| Crystal | Space group | System | experiment | Method | Result |
|---|---|---|---|---|---|
| TaPd2Cu | I4/mmm | neutral Cu vacancy | - | r²SCAN | total magnetic moment difference (cell with one vacancy minus perfect cell) 0.00 Bohr magnetons |
| rhombohedral Ca18 O19 Os1 | R-3, No. 148 | - | - | r²SCAN | volume per atom 13.4 Å^3/atom |
| monoclinic dialuminum triselenide (Al2Se3) | Cc, No. 9 | - | band gap 3.1 eV | HSE | theoretical minimum direct band gap 3.05 eV; theoretical energy gap including spin-orbit interaction 3.01 eV |
| orthorhombic ordered In2Se2.5S0.5 | Imma, No. 74 | - | - | HSE | theoretical bandgap 1.13 eV |
| MnPd3Cd2 | P2/m | - | - | r²SCAN | volumetric mass density 10.19 g/cc; ΔE vs. competing phases 28 meV/atom; energy of cohesion 3.41 eV atom⁻¹; DOS at the Fermi level 0.26 per eV per atom |
| orthorhombic Cu1 O1 Y3 | Cmcm, No. 63 | - | - | r²SCAN | heat of formation -1.35 eV atom⁻¹ |
| cubic Mg1 Pd1 S1 | F-43m, No. 216 | - | - | HSE | theoretical bandgap 0.00 eV |
| trigonal Hg7 Mo1 P12 Sb1 | P-3, No. 147 | - | - | r2SCAN+rVV10 | heat of formation 0.12 eV atom⁻¹ |
| tetragonal Cu11 O3 | I-4m2, No. 119 | - | - | r²SCAN | volume per atom 12.0 Å^3/atom |
| DyCo2B2 | I4/mmm | (116) surface, no spin | - | r²SCAN | E_surf 2.33 J/m2 |
| monoclinic barium trititanate (BaTi3O7) | P21/m, No. 11 | - | - | r²SCAN | self-trapping energy of the hole polaron 0.64 eV; self-trapped hole (STH) level above E_v 1.75 eV |
| InSn4Sb | P3m1 | - | - | GGA-PBEsol | magnetic moment per atom 0.00 μ_B/atom |
| orthorhombic Cu1 O6 W1 Y1 | Pna21, No. 33 | - | - | r2SCAN+U | incompressibility 169 GPa |
| monoclinic Cd1 O5 Se2 | P21/c, No. 14 | - | Cd1 O5 Se2 (C2/c): volume 14.89 Å³/atom (298 K, diffraction) | r2SCAN+rVV10 | volume per atom 15.0 Å^3/atom |
| rhombohedral Bi12 O24 Pt1 Ru1 Y2 | R-3, No. 148 | - | - | r²SCAN | magnetic moment per atom 0.00 μ_B/atom |
| (001)-oriented orthorhombic Nb1 O5 Ta1 surface | Pmc21, No. 26 | - | - | r2SCAN+rVV10 | E_surf 0.92 J/m2 |
| rhombohedral Ge24 H1 N31 | R3m, No. 160 | - | - | r²SCAN | magnetic moment per atom 0.00 μ_B/atom |
| orthorhombic Cu1 K1 S1 | Pnma, No. 62 | - | - | r²SCAN | volumetric mass density 2.54 g/cc; ΔE vs. competing phases -7 meV/atom; energy of cohesion 3.43 eV atom⁻¹ |
| tetragonal B1 Be2 Li1 O4 | I-42m, No. 121 | - | - | r²SCAN | incompressibility 206 GPa |
| tetragonal Sb1 Y3 | P42/n, No. 86 | - | - | GGA-PBEsol | volume per atom 28.7 Å^3/atom |
| hexagonal Au1 Ba3 I5 | P-6m2, No. 187 | - | - | HSE | theoretical minimum direct band gap 2.69 eV; theoretical energy gap including spin-orbit interaction 2.56 eV |
| cubic perovskite RbPaO3 | - | - | - | HSE | theoretical bandgap 4.99 eV |
| BaTeS3 | P21/m | - | - | r2SCAN+rVV10 | theoretical bandgap 1.81 eV |
| (011)-oriented orthorhombic Al7 Rh5 Sc1 surface | Imm2, No. 44 | - | - | GGA-PBEsol | E_surf 1.90 J/m2 |